Calculated properties

Calculations on Sr2Au6Si3 in R-3c with r2SCAN yield an average volume per atom of 20 A^3/atom.
With HSE06, we obtain for Y₂₄La₇BaO₄₈ in P1̄, triclinic a formation energy of -3.6 eV/atom.
Calculations on tristrontium tellurate in P2₁/c, monoclinic with DD-RSH-CAM with spin-orbit coupling yield a calculated VBM–CBM gap of 7.0 eV.
With r2SCAN, we obtain for the (113) face of Mg₁₀SrLi₂ in Fmmm, orthorhombic a WF of 3.3 eV.
Calculations on FeMo₁₁Si₂₄ in C2, monoclinic with r2SCAN yield an average volume per atom of 13 A^3/atom.
With r2SCAN, we obtain for Ga₂Mn₆C in Fm3̄m, cubic an average volume per atom of 13 A^3/atom.
Calculations on ReTa in Pm3̄m, cubic with r2SCAN yield a formation energy of -0.5 eV/atom.
With r2SCAN, we obtain for CaNaSi₄ in R3m, rhombohedral an average formation energy E_f for a vacancy set of 1.74 eV.
Calculations on the (101) surface of Sc5Ru in C2/m with r2SCAN+rVV10 yield a WF of 3.5 eV.
With r2SCAN, we obtain for the (102̄) face of AgGe₃Te₄ in Pm, monoclinic a surface energy of 0.2 J/m².
Calculations on ZrW2O8 in P-3m1 with optB86b-vdW yield an average volume per atom of 16 A^3/atom. As measured, ZrW2O8 (P213) has a volume of 17.44 Å³/atom (diffraction).
Calculations on ZnCu₂SiSe₃S in Cm, monoclinic with HSE06+D3 yield an average volume per atom of 20 A^3/atom.
With r2SCAN, we obtain for β-lanthanum metal a crystallographic density Dx of 6.25 g/cm3, a crystal binding energy relative to isolated atoms of 3.92 eV/atom and a density of states at the Fermi level of 1.967 per eV per atom. Experiment gives La (Fm-3m) a density of 6.15 g/cm³ (fcc, 293 K). Experiment gives La (P63/mmc) a cohesive energy of 431 kJ/mol, or 4.47 eV per atom (atomisation enthalpy).
With r2SCAN, we obtain for Y2ZnO4 in C2/m a shear modulus of elasticity of 59 GPa and an elastic modulus (E) of 155 GPa.
Calculations on zirconium trisulphide in P2₁/m, monoclinic with HSE06 yield a calculated VBM–CBM gap of 2.0 eV. Experiment gives it an optical gap of 2.17 eV (monoclinic, single crystal, optical transmission).
With r2SCAN, we obtain for NiNbAs in Pnma, orthorhombic a crystallographic density Dx of 8.87 g/cm3, a formation energy ΔEcp relative to the most competing phases of -17 meV per atom, a crystal binding energy relative to isolated atoms of 5.24 eV/atom and a density of states at the Fermi level of 0.15 per eV per atom.